Simulation summary

tetragonal Au₂InGaS₄ (I4̄, #82)
functional: optB88-vdW
volume: 23 Å³ per atom

rhombohedral ZnCN₂ (zinc cyanamide) (R3̄m, #166), -1.6% (112̄0) biaxial strain
functional: vdW-DF-cx
volume: 10 Å³ per atom
expt.: unstrained ZnCN2 (I-42d): volume = 13.16 Å³/atom (293 K, diffraction)

rhombohedral Ga₅N₂PAs₂ (R3m, #160)
functional: r2SCAN-L
volume: 18 Å³ per atom

rhombohedral Ge₄S₇Te (R3m, #160)
functional: PBEsol
volume: 20 Å³ per atom

2H-aluminum phosphide
functional: LDA
volume: 20 Å³ per atom

Al3BN4 (P-43m), +1% biaxial strain in the (110) plane
functional: PBEsol
volume: 9 Å³ per atom

monoclinic Ca₂MgN₂ (C2/m, #12), -0.5% (001) biaxial strain
functional: LDA
volume: 17 Å³ per atom

trigonal Ti₂C (dititanium carbide) (P3̄1m, #162)
functional: PBEsol
volume: 13 Å³ per atom

Zr5Mo (C2/m), +2.4% biaxial strain in the (001) plane
functional: r2SCAN
volume: 22 Å³ per atom

orthorhombic CsAuCdSe₂ (Cmme, #67), -1.5% (001) biaxial strain
functional: PET-OMAD-S (machine-learned potential)
volume: 29 Å³ per atom

orthorhombic NiMgGa (Amm2, #38)
functional: r2SCAN
volume: 16 Å³ per atom

rhombohedral SiSn (R3̄m, #166), +0.5% [0001] uniaxial strain
functional: PBEsol
volume: 27 Å³ per atom

WMoSi (Pmmn)
functional: SCAN
volume: 15 Å³ per atom

cubic VZn₃ (Fm3̄m, #225)
functional: PBEsol
volume: 14 Å³ per atom
expt.: VZn3 (Pm-3m): volume = 14.24 Å³/atom (diffraction)

orthorhombic Ba₂ScO₃ (Immm, #71), +1.5% [001] uniaxial strain
functional: HSE06
volume: 18 Å³ per atom

tetragonal Mg₂SeTe (I4̄2d, #122)
functional: PBEsol
volume: 30 Å³ per atom

orthorhombic Cu₂SiS₃ (Cmc2₁, #36)
functional: r2SCAN
volume: 17 Å³ per atom

LaPdIn2Si (Imm2)
functional: PBEsol
volume: 22 Å³ per atom

fergusonite lanthanum niobate, -1.6% [001] uniaxial strain
functional: SevenNet-0 (machine-learned potential)
volume: 14 Å³ per atom
expt.: unstrained LaNbO4 (C2/c): volume = 13.95 Å³/atom (diffraction)

monoclinic CaZn₂Bi₂ (C2/m, #12)
functional: PBEsol
volume: 27 Å³ per atom

monoclinic Ga₄AlAs₃N₂ (C2, #5)
functional: PET-OMAD-S (machine-learned potential)
volume: 17 Å³ per atom

SbTe3Se2 (Pm)
functional: r2SCAN
volume: 31 Å³ per atom

trigonal Te₄As₃PI₄ (P3m1, #156)
functional: r2SCAN+D3(BJ)
volume: 31 Å³ per atom

SrCa3Ge4 (Cm)
functional: HSE06
volume: 26 Å³ per atom

TiV2Si2C5 (P3m1)
functional: r2SCAN+SOC
volume: 11 Å³ per atom

monoclinic Mg₄ZnCdS₆ (C2/m, #12)
functional: PBEsol
volume: 18 Å³ per atom

tetradymite-type Sb₂SeTe₂ (R3̄m, #166), at 1 GPa
functional: r2SCAN+D3(BJ)
volume: 30 Å³ per atom
expt.: Sb2SeTe2 (R-3m) at ambient pressure: volume = 30.32 Å³/atom (302 K, diffraction)

hexagonal RuRh (P6̄m2, #187)
functional: LDA
volume: 13 Å³ per atom

orthorhombic Cu₂SiO₃ (Cmc2₁, #36)
functional: PBEsol
volume: 13 Å³ per atom

full-Heusler MnCo₂Al
functional: PBEsol
volume: 11 Å³ per atom

Mo4S7Se (Cm)
functional: rVV10
volume: 19 Å³ per atom

trigonal ZrPt₂S₂Se₄ (P3m1, #156)
functional: vdW-DF2
volume: 25 Å³ per atom